Task: estimate the HSE06 with spin-orbit coupling result for SrPdTe [P213].
Answer: calculated band-gap energy 0.89 eV

Q: What does r²SCAN give for NiCu2Al3 [P-3m1]?
A: The volume is 12.4 Å³/atom.

Q: What does r²SCAN give for CuGaAl [R-3m]?
A: The incompressibility is 101 GPa.

Task: estimate the HSE result for CeCdF6 [R-3].
Answer: calculated band-gap energy 4.78 eV

Task: estimate the r2SCANh result for Lu16W7ReO47N [P1].
Answer: volume 11.9 Å³/atom

Task: estimate the r2SCAN+rVV10 result for the beta-indium(II) selenide (0001) surface.
Answer: surface energy per unit area 0.13 J/m2

Task: estimate the r²SCAN result for the Zr2Au3Al4 (010) surface [Cmce].
Answer: surface energy per unit area 1.67 J/m2

Task: estimate the r²SCAN result for the TiVB3 (151) surface [Cmcm].
Answer: surface energy per unit area 3.50 J/m2

Task: estimate the GGA-PBEsol result for the (0001) surface of TaTeSe [P-3m1].
Answer: vacuum work function 4.95 eV

Q: What does HSE give for Al2SbTe [P-3m1]?
A: The calculated band-gap energy is 1.11 eV.

Task: estimate the r²SCAN result for YMgCu4 [F-43m].
Answer: formation energy -0.22 eV per atom

Task: estimate the r2SCAN+D4 result for IrTe [P-3m1].
Answer: volume 23.6 Å³/atom
Measurements on IrTe (P63/mmc) find a volume of 18.09 Å³/atom (diffraction).